When ordered Mg0.25Hg0.75O (P3m1, no. 156) is calculated with PW91, the theoretical bandgap energy is 0.00 eV. When ordered InP0.6As0.4 (I-4m2, no. 119) is calculated with SevenNet-0 (machine-learned potential), the lowest ω_opt(Γ) (< 0 if imaginary) is 42.03 cm^-1. When H substituting for O (site 2 of 3) in GeSi2O6 (C2) (16.7% H) is calculated with GGA-PBE, the total spin magnetic moment of the cell is 1 μB and the maximum local spin moment is 0.330 μB. We ran GGA-PBE on a (11-20) film of CaMg (about 7 Å thick ({110} on the underlying cubic axes)) and found that its work function φ is 2.63 eV. When a sheet of WMoS2Te2 (Cm) (2 layers) is calculated with PBE+D3(BJ), the work function φ is 3.20 eV. We ran GGA-PBEsol on La4AgAuCu2Se8 (P2) and found that its average electron effective mass is 0.38 m_0. We ran PBE+D3(BJ) on antimony sulfide (C2/m, no. 12) and found that its atomic volume is 23.8 Å^3/atom. Experiment gives Sb2S3 (Pnma) a volume of 24.38 Å³/atom (293 K, diffraction). When half-Heusler titanium cobalt antimonide(110) (F-43m, no. 216) (6.2 Å thin film) is calculated with r2SCAN meta-GGA, the average nearest-neighbour interatomic distance is 2.444 Å, the extent of the slab's atomic coordinates along the surface normal is 4.504 Å and the shortest interatomic distance is 2.318 Å. We ran r2SCAN meta-GGA on Mo2W(110) (I4/mmm, no. 139) (4.4 Å thin film) and found that its average nearest-neighbour interatomic distance is 2.563 Å, its extent of the slab's atomic coordinates along the surface normal is 2.049 Å and its shortest interatomic distance is 2.563 Å. When Ag substituting for Ge (Ag_Ge) in rutile germania (substituted fraction x = 1/8) is calculated with GGA-PBEsol (remark: doubtful), the total spin magnetic moment of the cell is 0.500 μB and the maximum local spin moment is 0.180 μB. When copper disulfide(001) (Pa-3, no. 205) (11.4 Å thin film) is calculated with PBE+D3, the work function φ is 5.05 eV. We ran HSE06@PBE on a sheet of HfZrS4 (P2/m) (3 layers) and found that its electron affinity is 4.96 eV.